Simulation summary

At the HSE06 level, OsBiS (No. 14) shows a calculated band gap of 1.17 eV.

According to r2SCAN, IrHS2 (Pnnm) has a calculated band gap of 0.68 eV.

At the r2SCAN level, SnV₂TiH₂ (No. 40) shows a calculated band gap of 0.00 eV.

According to r2SCAN, Pt₄CaB (No. 191) has a calculated band gap of 0.00 eV.

At the DD-r2SCANH with spin-orbit coupling level, MgSe (P42/mnm) shows a calculated band gap of 4.59 eV. In the lab, MgSe (zincblende, F-43m) shows a band gap of 4.0 eV.

At the r2SCAN level, Ga₃Cu₅O₈ (No. 166) shows a calculated band gap of 0.00 eV.

According to an optimally tuned hybrid with spin-orbit coupling, HfKIO₆ (No. 129) has a calculated band gap of 4.72 eV.

According to HSE06, Ga₄Na (No. 139) has a calculated band gap of 0.00 eV.

According to HSE06, hydrogen (No. 194) has a calculated band gap of 10.22 eV. Measurements on H2 (solid, P63/mmc) find an optical gap of 11.1 eV (solid hydrogen, absorption edge, approximate).

At the r2SCAN level, CuNi₄LaH₆ (No. 156) shows a calculated band gap of 0.00 eV.

At the PBE level, Co₅Nb₄Sb₅ (No. 82) shows a calculated band gap of 1.03 eV.

At the HSE06 level, Nb₉O₁₈I₁₀ (No. 2) shows a calculated band gap of 1.73 eV.

According to HSEsol, chalcopyrite-type CuPN₂ has a calculated band gap of 3.26 eV.

At the r2SCAN+rVV10 level, BiSeCl (Pnma) shows a calculated band gap of 2.15 eV.

At the PBE level, MgHfH6 (Pm-3) shows a calculated band gap of 0.20 eV.

According to HSE06, HgMgI₂ (No. 164) has a calculated band gap of 3.09 eV.

At the HSE06 level, K2PtTe (Cmcm) shows a calculated band gap of 0.87 eV.

According to HSE06, KRbTe₂ (No. 189) has a calculated band gap of 1.21 eV.

According to DD-r2SCANH with spin-orbit coupling, InTl₃RbF₇ (No. 1) has a calculated band gap of 6.46 eV.

At the HSE06 level, Mg5Ir2O5(BO3)2 (C2/m) shows a calculated band gap of 1.93 eV.

At the an optimally tuned hybrid with spin-orbit coupling level, wurtz-stannite copper zinc silicon sulfide shows a calculated band gap of 2.98 eV. In the lab, it shows a band gap of 3.1 eV (wurtz-stannite, indirect, E parallel to c, extrapolated to 0 K).

According to HSE06, BaAg₂SiSe₄ (No. 121) has a calculated band gap of 1.24 eV. In experiments on it, the band gap is 1.83 eV (tetragonal).

According to r2SCAN, Ag₂TeI₆ (No. 5) has a calculated band gap of 1.15 eV.

At the HSE06 level, vacancy-ordered double perovskite cesium hexabromoplatinate shows a calculated band gap of 2.26 eV. Measurements on it find an optical gap of 1.88 eV (powder).